Relaxed structures from a DFT study of interstitial Mn in GaP (F-43m)

They can include metastable forms and reference structures, such as a clean host or a free molecule. Learned potentials proposed many of the starting structures, and made any amorphous part.

A periodic cell (Ga27MnP27, charge -2, net moment 3 μB), relaxed in DD-RSH-CAM:
55
Lattice="-8.178 0 8.178 0 8.178 8.178 -8.178 8.178 0" pbc="T T T"
Ga -2.683 2.683 0.022
Ga -5.449 5.442 0.068
Ga -2.659 0.009 2.663
Ga -0.034 2.672 2.673
P -4.08 4.08 4.085
P -6.81 6.808 4.073
P -9.531 9.536 4.084
Ga -10.828 5.439 5.429
Ga -5.439 5.45 5.442
Ga -8.179 8.161 5.443
Ga -5.446 10.774 5.432
Ga -5.433 0.025 5.455
Ga -0.032 5.435 5.464
Ga -10.886 10.893 5.451
P -6.798 4.081 6.8
P -9.527 6.811 6.808
P -4.073 6.81 6.813
P -12.248 9.542 6.812
P -6.816 9.507 6.816
P -9.528 12.257 6.816
Ga -8.166 5.445 8.169
Ga -10.889 8.171 8.168
Ga -5.441 8.161 8.183
Ga -0.056 8.185 8.216
Ga -13.617 10.887 8.171
Ga -8.162 10.894 8.172
Ga -10.89 13.61 8.17
P -9.534 4.103 9.528
P -12.245 6.817 9.538
P -6.808 6.809 9.533
P -14.983 9.53 9.526
P -9.524 9.534 9.535
P -4.087 9.539 9.534
P -12.25 12.251 9.526
P -6.81 12.258 9.543
P -9.534 14.972 9.531
Ga -5.424 5.433 10.838
Ga -10.887 5.447 10.9
Ga -13.621 8.161 10.882
Ga -8.159 8.17 10.902
Ga -10.891 10.892 10.895
Ga -5.444 10.887 10.895
Ga -8.174 13.613 10.892
P -12.244 9.505 12.242
P -15.005 12.191 12.215
P -9.525 12.257 12.249
P -12.222 15.043 12.22
P -9.519 6.809 12.258
P -6.8 9.537 12.262
Ga -10.879 8.157 13.62
Ga -8.169 10.889 13.614
Mn -13.62 13.583 13.628
P -9.534 9.542 14.969
P -12.25 12.206 15.004
P -15.01 15.049 15.032

A periodic cell (Ga27MnP27, charge +4, net moment 1 μB), relaxed in DD-RSH-CAM:
55
Lattice="-8.178 0 8.178 0 8.178 8.178 -8.178 8.178 0" pbc="T T T"
Ga -0.069 0.074 0.048
Ga -2.699 2.705 0.06
Ga -5.457 5.467 0.143
Ga -2.686 0.077 2.664
Ga -0.076 2.69 2.678
Ga -5.461 2.753 2.754
Ga -8.176 5.468 2.753
Ga -2.753 5.46 2.762
Ga -5.466 8.179 2.76
P -4.109 4.096 4.114
P -6.822 6.81 4.105
P -9.55 9.537 4.131
Ga -5.455 0.147 5.449
Ga -0.138 5.462 5.446
Ga -8.184 2.752 5.479
Ga -2.749 2.75 5.454
Ga -10.792 5.473 5.462
Ga -5.469 5.468 5.475
Ga -8.171 8.179 5.465
Ga -2.752 8.18 5.474
Ga -5.456 10.798 5.466
P -6.824 4.095 6.828
P -9.533 6.837 6.846
P -4.103 6.812 6.827
P -6.839 9.529 6.841
P -12.253 9.56 6.863
P -9.559 12.249 6.854
Ga -5.48 2.749 8.182
Ga -8.181 5.462 8.186
Ga -2.749 5.469 8.171
Ga -10.9 8.196 8.21
Ga -5.461 8.181 8.177
Ga -8.184 10.91 8.199
P -6.847 6.843 9.535
P -4.131 9.551 9.549
P -12.257 12.252 9.545
P -9.559 4.122 9.553
P -12.255 6.839 9.577
P -14.985 9.538 9.566
P -9.549 9.553 9.555
P -6.841 12.253 9.572
P -9.547 14.972 9.559
Ga -5.468 5.471 10.785
Ga -8.199 8.201 10.911
Ga -10.908 10.914 10.92
P -9.571 6.843 12.26
P -12.256 9.526 12.262
P -6.851 9.565 12.263
P -15.028 12.228 12.258
P -9.534 12.252 12.265
P -12.242 15.02 12.259
Mn -13.664 13.658 13.631
P -9.566 9.552 14.985
P -12.267 12.254 15.018
P -15.03 15.011 15.051

A periodic cell (Ga27MnP27, charge +3, net moment 4 μB), relaxed in DD-RSH-CAM:
55
Lattice="-8.178 0 8.178 0 8.178 8.178 -8.178 8.178 0" pbc="T T T"
Ga -0.07 0.078 0.072
Ga -2.686 2.691 0.067
Ga -5.468 5.47 0.137
Ga -2.681 0.078 2.682
Ga -0.065 2.692 2.687
Ga -5.458 2.752 2.749
Ga -8.18 5.473 2.75
Ga -2.751 5.459 2.752
Ga -5.472 8.18 2.754
P -4.104 4.092 4.107
P -6.822 6.81 4.108
P -9.548 9.545 4.124
Ga -5.465 0.149 5.465
Ga -8.182 2.752 5.471
Ga -2.747 2.751 5.461
Ga -10.795 5.47 5.462
Ga -5.464 5.462 5.467
Ga -0.136 5.471 5.47
Ga -8.176 8.18 5.459
Ga -2.752 8.181 5.473
Ga -5.464 10.802 5.466
P -6.824 4.092 6.826
P -9.533 6.837 6.848
P -4.105 6.81 6.825
P -6.843 9.525 6.845
P -9.57 12.251 6.848
P -12.256 9.563 6.852
Ga -5.47 2.751 8.183
Ga -8.179 5.459 8.179
Ga -2.747 5.472 8.182
Ga -10.909 8.196 8.2
Ga -5.457 8.18 8.177
Ga -8.192 10.913 8.195
P -6.848 6.838 9.533
P -12.261 12.252 9.537
P -9.553 4.114 9.555
P -12.26 6.837 9.576
P -14.985 9.545 9.56
P -9.554 9.549 9.554
P -4.122 9.545 9.551
P -6.845 12.252 9.573
P -9.553 14.981 9.556
Ga -5.461 5.471 10.792
Ga -8.199 8.198 10.909
Ga -10.914 10.912 10.915
P -15.037 12.23 12.249
P -12.239 15.032 12.242
P -9.574 6.838 12.261
P -12.263 9.525 12.265
P -6.851 9.564 12.257
P -9.536 12.252 12.262
Mn -13.645 13.664 13.641
P -9.557 9.545 14.986
P -12.246 12.23 15.041
P -15.044 15.032 15.047

A periodic cell (Ga27MnP27, charge +4, net moment 5 μB), relaxed in DD-RSH-CAM:
55
Lattice="-8.178 0 8.178 0 8.178 8.178 -8.178 8.178 0" pbc="T T T"
Ga -0.069 0.077 0.07
Ga -2.685 2.696 0.067
Ga -5.471 5.473 0.135
Ga -2.682 0.076 2.684
Ga -0.066 2.696 2.687
Ga -5.46 2.756 2.75
Ga -8.183 5.478 2.748
Ga -2.752 5.468 2.753
Ga -5.473 8.191 2.752
P -4.104 4.087 4.108
P -6.824 6.805 4.106
P -9.551 9.543 4.121
Ga -5.465 0.141 5.465
Ga -8.18 2.756 5.47
Ga -2.748 2.755 5.463
Ga -10.796 5.473 5.459
Ga -5.463 5.475 5.467
Ga -0.135 5.474 5.472
Ga -8.18 8.192 5.458
Ga -2.75 8.192 5.474
Ga -5.464 10.808 5.466
P -6.822 4.087 6.825
P -9.533 6.831 6.845
P -4.102 6.806 6.827
P -6.844 9.52 6.846
P -12.259 9.556 6.849
P -9.57 12.246 6.849
Ga -5.469 2.755 8.182
Ga -8.178 5.468 8.178
Ga -2.745 5.478 8.185
Ga -10.912 8.202 8.196
Ga -5.455 8.192 8.181
Ga -8.195 10.919 8.198
P -6.845 6.832 9.533
P -12.26 12.246 9.536
P -9.553 4.112 9.555
P -12.263 6.831 9.576
P -14.986 9.543 9.558
P -9.554 9.535 9.554
P -4.12 9.543 9.553
P -6.846 12.246 9.574
P -9.552 14.979 9.555
Ga -5.458 5.474 10.794
Ga -8.196 8.204 10.912
Ga -10.911 10.92 10.912
P -15.039 12.224 12.246
P -12.238 15.029 12.24
P -9.574 6.833 12.263
P -12.262 9.52 12.264
P -6.848 9.558 12.26
P -9.535 12.246 12.262
Mn -13.645 13.653 13.641
P -9.555 9.543 14.988
P -12.244 12.224 15.043
P -15.046 15.029 15.049

A periodic cell (Ga27MnP27, charge +2, net moment 5 μB), relaxed in HSE06:
55
Lattice="-8.178 0 8.178 0 8.178 8.178 -8.178 8.178 0" pbc="T T T"
Ga -5.451 5.43 0.02
Ga -5.448 2.722 2.731
Ga -8.159 5.43 2.728
Ga -10.89 8.168 2.739
Ga -2.76 5.493 2.787
Ga -5.382 8.113 2.798
Ga -8.161 10.896 2.854
P -4.076 4.064 4.104
P -6.823 6.801 4.102
P -9.54 9.515 4.119
Ga -5.392 5.494 5.418
Ga -2.771 8.114 5.409
Ga -10.903 5.453 5.453
Ga -13.62 8.169 5.468
Ga -8.158 8.178 5.478
Ga -10.882 10.899 5.475
Ga -5.45 10.889 5.477
Ga -8.173 13.607 5.478
P -6.781 4.101 6.806
P -9.551 6.819 6.807
P -4.074 6.801 6.849
P -12.238 9.516 6.818
P -6.805 9.536 6.832
P -9.527 12.251 6.832
Mn -8.164 2.704 8.191
Ga -8.165 5.563 8.192
Ga -10.881 8.178 8.199
Ga -5.45 8.178 8.183
Ga -13.505 10.896 8.197
Ga -8.166 10.895 8.191
Ga -2.829 10.895 8.187
Ga -10.88 13.608 8.186
Ga -8.166 16.235 8.192
P -12.256 6.801 9.536
P -9.55 4.1 9.577
P -6.78 6.821 9.578
P -14.947 9.494 9.59
P -9.526 9.536 9.552
P -4.093 9.514 9.569
P -12.237 12.274 9.573
P -6.805 12.251 9.553
P -9.54 14.965 9.567
Ga -8.175 8.178 10.906
Ga -10.882 10.889 10.907
Ga -13.609 13.627 10.926
P -9.509 6.801 12.284
P -6.79 9.514 12.263
P -12.254 9.553 12.282
P -14.962 12.275 12.299
P -9.548 12.276 12.264
P -12.258 15 12.279
Ga -8.171 10.896 13.527
P -9.56 9.496 14.975
P -12.27 12.276 14.987
P -14.969 14.965 14.995

A periodic cell (Ga27MnP27, charge +2, net moment 5 μB), relaxed in DD-RSH-CAM with forces of up to 0.12 eV/Å left:
55
Lattice="-8.178 0 8.178 0 8.178 8.178 -8.178 8.178 0" pbc="T T T"
Ga -5.451 5.43 0.021
Ga -5.447 2.723 2.732
Ga -8.159 5.43 2.728
Ga -10.891 8.168 2.74
Ga -2.759 5.491 2.786
Ga -5.38 8.11 2.8
Ga -8.16 10.895 2.862
P -4.076 4.069 4.104
P -6.821 6.801 4.102
P -9.542 9.515 4.121
Ga -5.393 5.492 5.42
Ga -2.772 8.112 5.408
Ga -10.903 5.453 5.454
Ga -13.619 8.169 5.467
Ga -8.158 8.178 5.477
Ga -10.884 10.9 5.474
Ga -5.451 10.888 5.478
Ga -8.174 13.607 5.479
P -6.777 4.107 6.802
P -9.552 6.823 6.805
P -4.074 6.801 6.847
P -12.237 9.515 6.816
P -6.806 9.535 6.833
P -9.528 12.251 6.832
Mn -8.164 2.704 8.192
Ga -8.165 5.572 8.192
Ga -10.882 8.178 8.2
Ga -5.449 8.177 8.183
Ga -13.498 10.896 8.197
Ga -8.166 10.895 8.191
Ga -2.836 10.895 8.186
Ga -10.88 13.608 8.185
Ga -8.165 16.229 8.192
P -12.255 6.801 9.537
P -9.554 4.105 9.58
P -6.779 6.825 9.579
P -14.939 9.487 9.598
P -9.526 9.535 9.551
P -4.095 9.513 9.57
P -12.235 12.276 9.575
P -6.804 12.251 9.553
P -9.541 14.964 9.568
Ga -8.175 8.177 10.907
Ga -10.881 10.888 10.906
Ga -13.61 13.627 10.926
P -9.511 6.801 12.284
P -6.789 9.513 12.261
P -12.254 9.554 12.282
P -14.96 12.277 12.302
P -9.55 12.278 12.261
P -12.258 14.999 12.279
Ga -8.171 10.895 13.52
P -9.568 9.49 14.967
P -12.273 12.278 14.985
P -14.968 14.964 14.994
